Formula & Space group & Case & Method & Remark & Result & experiment \\
\hline
GaCl3 & P-1 & at 2 GPa & rev-vdW-DF2 & - & calculated E$_{gap}$ 3.43 eV & - \\
digallium pentatelluride (Ga$_{2}$Te$_{5}$) & I4/m & strained +2.25% in shear between [001] and [100] & AM05 & - & energy relative to the unstrained structure 0.871 meV atom⁻¹; shear stress 0.378 GPa & - \\
Zr$_{4}$C$_{2}$AsSe & P$\bar{6}$m2 & - & GGA-PBEsol & - & average volume per atom 16.0 Å3/atom & - \\
SmYCo & Immm & biaxial ε$_{∥}$ = -1%, (100) plane & GGA-PBEsol & doubtful & distance from yttrium to the furthest atom in its first coordination sphere 2.754 Å; out-of-plane strain normal to (100) 0.693 % & - \\
TaNbVO6 & Cm & spins up-up-down & r²SCAN & - & maximum site-projected spin moment 2.079 μB; energy relative to the ferromagnetically initialized solution 4.913 meV per V atom & - \\
Ti$_{3}$MoRu$_{2}$ & P$\bar{3}$m1 & - & MACE-MPA-0 (machine-learned potential) & - & average volume per atom 14.8 Å3/atom & - \\
zircon-type yttrium orthovanadate & - & biaxial ε$_{∥}$ = +1%, (100) plane & SCAN & - & directional harmonic mean hole mass ⟨1/m$_{h}$*⟩⁻¹ 4.236 m_0 & - \\
SrCaGeO$_{4}$ & Cmcm & - & r²SCAN & doubtful & directional harmonic mean hole mass ⟨1/m$_{h}$*⟩⁻¹ 1.337 m_0 & - \\
V$_{3}$WCo$_{4}$Ge$_{4}$ & Pm & - & HSE & - & formation energy -0.07 eV per atom & - \\
Y$_{2}$AuPt$_{3}$ & P4mm & at the lattice parameters of Y$_{2}$AuAg$_{3}$ & GGA-PBEsol & doubtful & DOS within ~0.2 eV of E$_{F}$ 0.456 states/eV per atom & - \\
Cd$_{2}$Pb$_{3}$S$_{3}$Se$_{2}$ & Imm2 & - & GGA-PBEsol & doubtful: the gap is so narrow that the bands may be inverted & electron effective mass 0.29 m_0 & - \\
SrMgO2 & Cmcm & - & GGA-PBEsol & - & electron effective mass 0.35 m_0 & - \\
LaAlBi$_{2}$ & P6/mmm & - & MACE-MPA-0 (machine-learned potential) & without LO-TO splitting & highest Γ-point phonon frequency 357 cm^-1 & - \\
SrAgAs & P-6m2 & - & TM & - & average volume per atom 24.7 Å3/atom & SrAgAs (P63/mmc): volume = 24.55 Å³/atom (diffraction) \\
Hg2Cd2S3Te & Cm & on the lattice of Hg2Zn2S3Te & HSE & doubtful: the cells may differ in a second way, such as a distortion that only some of them made, so their differences needn't come from the stated change & calculated minimum vertical band gap 0.707 eV; median ħω of optical transitions 5.227 eV & - \\
SrAl$_{2}$ZrO$_{6}$ & R32 & at the lattice parameters of BaAl$_{2}$ZrO$_{6}$ & LAK & doubtful & directional harmonic mean hole mass ⟨1/m$_{h}$*⟩⁻¹ 1.700 m_0 & - \\